We ran HSE06 on Ba3Zr2PbO9 [#164] and found that its computed smallest direct gap is 4.678 eV.

When CaMgBiI [#166] is calculated with mBEEF, the hole mass (harmonic mean over directions) is 0.330 m_e.

When Ba2Sr4ZrO8 [I4/mmm] is calculated with SOGGA (remark: doubtful: it includes the strain energy of another functional's geometry), the formation energy is -2.86 eV per atom.

We ran r²SCAN0 on CsYIn2I6 [#146] and found that its computed band gap is 3.57 eV.

We ran MACE-MPA-0 (machine-learned potential) on La2RuSe [#166] and found that its bulk modulus is 62 GPa.

When ZrRu2Si [#225] (uniaxial ε_[001] = -3%, ε⊥ = 0) is calculated with LC-ωPBE, the computed smallest direct gap is 4.899 eV.

When In2AlN2Sb [P3m1] is calculated with PET-OMat-S (machine-learned potential), the formation energy is -0.10 eV per atom.

We ran r²SCAN on Sc3Al2GaN6 [P3m1] and found that its formation energy is -1.51 eV per atom.

We ran SCAN on Li2HgSiS2Se2 [C2] and found that its computed smallest direct gap is 1.963 eV.

We ran LDA (VWN) on MgZnO2 [Pmmn] and found that its computed smallest direct gap is 2.928 eV. When MgZnO2 (alloy, P63mc) is measured, the band gap is 4.5 eV (film).

When NbNiSn [#216] is calculated with r²SCAN+rVV10, the volume is 17.6 Å³ per atom.

We ran DD-RSH-CAM on ScPS2Se2 [#5] and found that its computed smallest direct gap is 2.297 eV.

We ran LDA on InAl3Se4 [#186] and found that its electron effective mass is 0.45 electron masses.

When Fe7Al2 [P-3m1] (at 9 GPa) is calculated with r²SCAN, the lowest optical phonon at the zone centre (negative if imaginary) is 135.7 cm⁻¹.

We ran r²SCAN on SnSi4Ge2C [#8] ((001) plane strained biaxially by -4.5%) (remark: doubtful) and found that its lowest optical phonon at the zone centre (negative if imaginary) is 59.60 cm⁻¹.

We ran PBEsol on Si4C3Ge [#121] (+1.6% uniaxial deformation along [001]) and found that its volume is 12.6 Å³ per atom.